Computed values

DFT (PBEsol) gives CrTaN2 (R-3m, no. 166) a density of 11.50 g/cm³, a mean distance to the nearest neighbour of 2.092 Å, a lattice constant a of 3.055 Å, a lattice constant c of 13.98 Å and a mean distance from the Ta site to its 6 nearest neighbours of 2.161 Å.

DFT (PBE) gives Te3MoO12 (R-3, no. 148) a density of 5.460 g/cm³, a mean distance to the nearest neighbour of 1.926 Å, a lattice constant a of 10.49 Å, a lattice constant c of 6.426 Å and a mean distance from the Te site to its 6 nearest neighbours of 1.941 Å.

DFT (PBEsol) gives TaPtSi2 (P4/mmm) a density of 12.42 g/cm³, a mean distance to the nearest neighbour of 2.661 Å, a lattice constant a of 4.233 Å, a lattice constant c of 3.225 Å and a mean distance from the Ta site to its 12 nearest neighbours of 2.771 Å.

DFT (PBE) gives Sc2InBi3 (P-6m2, no. 187) a density of 7.739 g/cm³, a mean distance to the nearest neighbour of 3.049 Å, a lattice constant a of 4.490 Å, a lattice constant c of 10.22 Å and a mean distance from the In site to its 8 nearest neighbours of 3.255 Å.

DFT (PBEsol) predicts that Lu2ScAlO6 (P4/mmm, no. 123) has a density of 7.869 g/cm³, a mean distance to the nearest neighbour of 2.009 Å, a lattice constant a of 5.336 Å, a lattice constant c of 3.838 Å and a mean distance from the Lu site to its 12 nearest neighbours of 2.684 Å.

As measured, V3Ga (Pm-3n) has a density of 6.64 g/cm³ (x-ray lattice parameters). DFT (PBE) predicts that A15 vanadium-gallium (AFM stacking of FM (111) layers) has a density of 6.694 g/cm³ and a mean distance to the nearest neighbour of 2.469 Å.

Experiment gives unstrained CdTe (F-43m) a density of 5.85 g/cm³ (polycrystal, hot-pressed). DFT (PBEsol) gives zinc-blende cadmium(II) telluride (F-43m, no. 216) (ε_biax = -0.5% in the (110) plane) a density of 5.854 g/cm³, a mean distance to the nearest neighbour of 2.805 Å, a shortest distance from Cd to its first shell of neighbours of 2.805 Å, a longest distance from Cd to its first shell of neighbours of 2.808 Å and a strain normal to the (110) plane of 0.478 %.

r2SCAN meta-GGA gives InBAsSb (Pm) a density of 5.785 g/cm³, a mean distance to the nearest neighbour of 2.340 Å, a lattice constant a of 7.174 Å, a lattice constant b of 3.925 Å, a lattice constant c of 7.175 Å and a β of the conventional cell of 113.7 °.

r2SCAN meta-GGA predicts that SbNb2BiO10 (Pm, no. 6) has a density of 5.743 g/cm³, a mean distance to the nearest neighbour of 1.943 Å, a lattice constant a of 3.875 Å, a lattice constant b of 3.846 Å, a lattice constant c of 13.18 Å and a β of the conventional cell of 95.40 °.

r2SCAN meta-GGA predicts that Cs3ScBr6 (Fm-3m, no. 225) has a density of 3.519 g/cm³, a mean distance to the nearest neighbour of 3.044 Å, a lattice constant a of 12.03 Å and a mean distance from the Sc site to its 6 nearest neighbours of 2.647 Å.

r2SCAN meta-GGA predicts that La3AlO6 (Cm, no. 8) has a density of 6.167 g/cm³, a mean distance to the nearest neighbour of 2.087 Å, a lattice constant a of 13.00 Å, a lattice constant b of 3.939 Å, a lattice constant c of 5.966 Å and a β of the conventional cell of 108.0 °.

DFT (PBEsol) gives InGa2SbAs2 (P3m1, no. 156) a density of 5.482 g/cm³, a mean distance to the nearest neighbour of 2.532 Å, a lattice constant a of 4.217 Å, a lattice constant c of 10.34 Å and a mean distance from the Sb site to its 4 nearest neighbours of 2.619 Å.

DFT (PBE) predicts that Fe2PtNi5 (Pmmm, no. 47) has a density of 10.53 g/cm³, a mean distance to the nearest neighbour of 2.519 Å, a lattice constant a of 3.624 Å, a lattice constant b of 3.624 Å, a lattice constant c of 7.209 Å and a mean distance from the Pt site to its 12 nearest neighbours of 2.592 Å.

r2SCAN meta-GGA predicts that Ag2IBr (P4/mmm, no. 123) has a density of 6.577 g/cm³, a mean distance to the nearest neighbour of 2.960 Å, a lattice constant a of 4.245 Å, a lattice constant c of 5.920 Å and a mean distance from the Ag site to its 6 nearest neighbours of 2.988 Å.

DFT (PBE) predicts that HfNb3Si8 (C222, no. 21) has a density of 6.258 g/cm³, a mean distance to the nearest neighbour of 2.579 Å, a lattice constant a of 4.873 Å, a lattice constant b of 8.755 Å, a lattice constant c of 8.482 Å and a mean distance from the Nb site to its first shell of neighbours of 2.858 Å.

DFT (PBEsol) predicts that Tl3Cu5O4 (C2, no. 5) has a density of 7.933 g/cm³, a mean distance to the nearest neighbour of 1.997 Å, a lattice constant a of 6.015 Å, a lattice constant b of 8.004 Å, a lattice constant c of 8.761 Å and a β of the conventional cell of 99.10 °.

Experimentally, GeO2 (P42/mnm) has a density of 6.239 g/cm³ (α, tetragonal, 293 K) and a = 4.396 Å (298 K, X-ray powder diffraction). r2SCAN meta-GGA gives rutile germanium(IV) oxide (P42/mnm, no. 136) a density of 6.196 g/cm³, a mean distance to the nearest neighbour of 1.881 Å, a lattice constant a of 4.414 Å, a lattice constant c of 2.878 Å and a mean distance from the Ge site to its 6 nearest neighbours of 1.891 Å.

r2SCAN meta-GGA gives ScGaAl2Sb4 (Cm, no. 8) a density of 4.381 g/cm³, a mean distance to the nearest neighbour of 2.693 Å, a lattice constant a of 14.87 Å, a lattice constant b of 4.397 Å, a lattice constant c of 7.707 Å and a β of the conventional cell of 99.36 °.

DFT (PBEsol) predicts that La4Mn3RuSi4 (Pmm2, no. 25) has a density of 6.468 g/cm³, a mean distance to the nearest neighbour of 2.603 Å, a lattice constant a of 4.067 Å, a lattice constant b of 8.100 Å, a lattice constant c of 7.278 Å and a mean distance from the Ru site to its 4 nearest neighbours of 2.397 Å.

DFT (PBE) gives InScO3 (R3c, no. 161) a density of 5.463 g/cm³, a mean distance to the nearest neighbour of 2.095 Å, a lattice constant a of 5.467 Å, a lattice constant c of 14.64 Å and a mean distance from the In site to its 6 nearest neighbours of 2.226 Å.

DFT (PBE) gives PbSi4C5 (P3m1, no. 156) a density of 5.262 g/cm³, a mean distance to the nearest neighbour of 1.918 Å, a lattice constant a of 3.219 Å, a lattice constant c of 13.35 Å and a mean distance from the Pb site to its 4 nearest neighbours of 2.184 Å.

r2SCAN meta-GGA predicts that WMo (Cmmm, no. 65) has a density of 14.67 g/cm³, a mean distance to the nearest neighbour of 2.739 Å, a lattice constant a of 3.164 Å, a lattice constant b of 4.477 Å, a lattice constant c of 4.471 Å and a shortest distance from W to another atom of 2.739 Å.

When CdGa2S4 (I-4) is measured, the density is 4.03 g/cm³ (defect chalcopyrite) and a = 5.577, c = 10.08 Å (thiogallate). DFT (PBE) gives defect chalcopyrite cadmium gallium sulfide (I-4, no. 82) a density of 3.831 g/cm³, a mean distance to the nearest neighbour of 2.346 Å, a lattice constant a of 5.640 Å, a lattice constant c of 10.36 Å and a mean distance from the S site to its 3 nearest neighbours of 2.396 Å.

DFT (PBE) predicts that Cd2Ag3In3 (P-6m2, no. 187) has a density of 8.474 g/cm³, a mean distance to the nearest neighbour of 3.003 Å, a lattice constant a of 6.551 Å, a lattice constant c of 4.708 Å and a mean distance from the Cd site to its 12 nearest neighbours of 3.144 Å.